Calculated properties

SrB2C2 (P4/mbm) was studied in r2SCAN meta-GGA, where its volume equals 11.9 Å³ per atom.
Experiment gives LaRbSe2 (R-3m) a volume of 33.60 Å³/atom (153 K, diffraction). Within r²SCAN+rVV10, LaRbSe2 (R-3m) is found to have a volume of 33.6 Å³ per atom.
Within r2SCAN meta-GGA, RuAcGe (I4_1md) is found to have a volume of 24.0 Å³ per atom.
In2CdTe2O10 (P4_2/mnm) was studied in HSE06+D3, where its volume equals 12.2 Å³ per atom.
Within r2SCAN meta-GGA, Pd6Y3Ca3H (R3) (non-spin-polarized) is found to have a volume of 21.2 Å³ per atom.
HfCs2O3 (Cmcm) was studied in HSE06 hybrid DFT, where its volume equals 21.7 Å³ per atom.
Within r²SCAN+rVV10, PdTl2Cl3F (Amm2) is found to have a volume of 26.0 Å³ per atom.
Cu5Mg3As4 (P4mm) was studied in DFT (PBE), where its volume equals 16.3 Å³ per atom.
Experiment gives GaAs (F-43m) a volume of 22.59 Å³/atom (diffraction). Within r2SCAN meta-GGA, wurtzite GaAs (P6_3mc) is found to have a volume of 22.8 Å³ per atom.
Measurements on Ca3AsN (Pnma) find a volume of 21.59 Å³/atom (diffraction). Within r2SCAN meta-GGA, Ca3AsN (Im-3) is found to have a volume of 21.3 Å³ per atom.
Measurements on HfCo (Pm-3m) find a volume of 15.84 Å³/atom (diffraction). B2 HfCo (Pm-3m) was studied in r2SCAN meta-GGA, where its volume equals 15.9 Å³ per atom.
Within r2SCAN meta-GGA, Al2Ba (P6/mmm) is found to have a volume of 31.6 Å³ per atom.
Measurements on PbClF (P4/nmm) find a volume of 20.31 Å³/atom (diffraction). matlockite (PbClF) (P4/nmm) was studied in r2SCAN meta-GGA, where its volume equals 20.4 Å³ per atom.
Cu9K2S6 (P422) was studied in r2SCAN meta-GGA, where its volume equals 16.9 Å³ per atom.
SnTl2O3 (C2/m) was studied in vdW-DF-cx, where its volume equals 19.2 Å³ per atom.
Within r²SCAN+rVV10, Ga2BeBr4 (P2_1) is found to have a volume of 27.6 Å³ per atom.
double perovskite LiBa2ReO6 (Fm-3m) was studied in r²SCAN+rVV10, where its volume equals 13.2 Å³ per atom.
Measurements on CuAlS2 (I-42d) find a volume of 18.38 Å³/atom (diffraction). CuAlS2 (P-4m2) was studied in HSE06+D3, where its volume equals 17.9 Å³ per atom.
Ba2InO3Cl (P4/nmm) was studied in r²SCAN+rVV10, where its volume equals 19.0 Å³ per atom.
GaInS3 (Cmc2_1) was studied in HSE06 hybrid DFT, where its volume equals 24.4 Å³ per atom.
ErTcSi (Pnma) was studied in r2SCAN meta-GGA, where its volume equals 17.7 Å³ per atom.
BiMg2I (I-42d) was studied in r2SCAN meta-GGA, where its volume equals 37.4 Å³ per atom.
Bi3Mg4Ba2Sb (P3m1) was studied in HSE06 hybrid DFT, where its volume equals 33.7 Å³ per atom.
Th5O6Se4 (I4/mmm) was studied in r2SCAN meta-GGA, where its volume equals 18.3 Å³ per atom.
Within r2SCAN meta-GGA, AlHO (P2_13) is found to have a volume of 10.1 Å³ per atom.
CaY2O4 (Fd-3m) was studied in r2SCAN meta-GGA, where its volume equals 15.8 Å³ per atom.
MoTeO6 (R-3) was studied in r2SCAN meta-GGA, where its volume equals 12.1 Å³ per atom.
MoCrO6 (Pm) was studied in r²SCAN+U, where its volume equals 15.0 Å³ per atom.
Within r²SCAN+rVV10, Pt4CsP3 (P4/mmm) is found to have a volume of 20.1 Å³ per atom.
ZrHfTe2O8 (Pnc2) was studied in r²SCAN+D4, where its volume equals 12.6 Å³ per atom.
Y2Ge3Cl12 (P-3) was studied in r²SCAN+D4, where its volume equals 27.8 Å³ per atom.
Within r2SCAN meta-GGA, Co2KP2 (I4/mmm) is found to have a volume of 17.4 Å³ per atom.